{"compound": "CaRbAs", "space_group": "No. 194", "method": "r²SCAN+rVV10", "average volume per atom [Å³/atom]": 28.3}
{"compound": "Ir2MgSc3", "space_group": "No. 123", "method": "r²SCAN", "average volume per atom [Å³/atom]": 19.4}
{"compound": "Ge3Te4", "space_group": "No. 1", "method": "r²SCAN", "average volume per atom [Å³/atom]": 29.4}
{"compound": "Y3Ni4Zn2", "space_group": "Amm2", "method": "r²SCAN+rVV10", "average volume per atom [Å³/atom]": 16.9}
{"compound": "Tc12Fe17", "space_group": "I-43m", "method": "r²SCAN", "average volume per atom [Å³/atom]": 13.4}
{"compound": "InCuPdHf", "space_group": "No. 216", "method": "PBEsol", "average volume per atom [Å³/atom]": 16.5}
{"compound": "ScEr3S6", "space_group": "No. 11", "method": "r²SCAN+rVV10", "average volume per atom [Å³/atom]": 21.3}
{"compound": "Pt4Pr3", "space_group": "No. 148", "method": "r²SCAN", "average volume per atom [Å³/atom]": 22.8}
{"compound": "AlGeSe3", "space_group": "No. 162", "method": "r²SCAN+rVV10", "average volume per atom [Å³/atom]": 23.5}
{"compound": "TaNd3O7", "space_group": "No. 63", "lab value": "TaNd3O7 (C2221): volume 14.38 Å³/atom (298 K, diffraction)", "method": "HSE06", "average volume per atom [Å³/atom]": 14.3}
{"compound": "La2SnO", "space_group": "P4/nmm", "method": "r²SCAN+rVV10", "average volume per atom [Å³/atom]": 26.3}
{"compound": "La2CuInSe5", "space_group": "Pnma", "lab value": "volume 24.26 Å³/atom (295 K, diffraction)", "method": "r²SCAN", "average volume per atom [Å³/atom]": 24.5}
{"compound": "SnPb4Te5", "space_group": "No. 166", "method": "r²SCANh", "average volume per atom [Å³/atom]": 34.2}
{"compound": "AlAgTeS", "space_group": "No. 24", "method": "r²SCAN", "average volume per atom [Å³/atom]": 25.6}
{"compound": "W2CuYO8", "space_group": "No. 13", "lab value": "volume 12.21 Å³/atom (diffraction)", "method": "r²SCAN", "average volume per atom [Å³/atom]": 12.2}
{"compound": "calcite-type indium orthoborate", "lab value": "volume 10.36 Å³/atom (296 K, diffraction)", "method": "r²SCAN", "average volume per atom [Å³/atom]": 10.5}
{"compound": "Pd5P2", "space_group": "C2/c", "method": "r²SCAN", "average volume per atom [Å³/atom]": 14.9}
{"compound": "NiEr2S", "space_group": "No. 63", "method": "r²SCAN", "average volume per atom [Å³/atom]": 19.9}
{"compound": "CdSb2O6", "space_group": "No. 162", "method": "r²SCAN", "average volume per atom [Å³/atom]": 12.8}
{"compound": "LaGeSb", "space_group": "Cmcm", "method": "rev-vdW-DF2", "average volume per atom [Å³/atom]": 26.9}
{"compound": "weberite strontium pyroantimonate", "method": "r²SCAN", "average volume per atom [Å³/atom]": 13.7}
{"compound": "Sc2MgO4", "space_group": "No. 227", "method": "HSE06", "average volume per atom [Å³/atom]": 11.9}
{"compound": "Al3Ca2O6F", "space_group": "No. 2", "method": "r²SCAN+rVV10", "average volume per atom [Å³/atom]": 12.4}
{"compound": "LiLuTeS", "space_group": "P3m1", "method": "r²SCAN+rVV10", "average volume per atom [Å³/atom]": 25.2}
{"compound": "Cr2B3", "space_group": "No. 63", "lab value": "volume 8.10 Å³/atom (diffraction)", "method": "r²SCAN", "average volume per atom [Å³/atom]": 8.0}
{"compound": "Au3LaSi2", "space_group": "No. 63", "method": "r²SCAN", "average volume per atom [Å³/atom]": 19.3}
{"compound": "MoLuO4", "space_group": "No. 13", "method": "r²SCAN", "average volume per atom [Å³/atom]": 11.7}
{"compound": "LiIn", "space_group": "Fd-3m", "lab value": "volume 19.53 Å³/atom (diffraction)", "method": "r²SCAN", "average volume per atom [Å³/atom]": 19.9}
{"compound": "HgCu4Tb", "space_group": "No. 216", "method": "r²SCAN", "average volume per atom [Å³/atom]": 15.2}
{"compound": "YAu2Si2", "space_group": "I4/mmm", "method": "r²SCAN", "average volume per atom [Å³/atom]": 18.4}
{"compound": "Ge2MoO5", "space_group": "P21/c", "method": "r²SCAN+rVV10", "average volume per atom [Å³/atom]": 15.7}
{"compound": "gadolinium indate (GdInO3)", "space_group": "No. 185", "lab value": "volume 14.27 Å³/atom (273 K, diffraction)", "method": "r²SCAN", "average volume per atom [Å³/atom]": 14.4}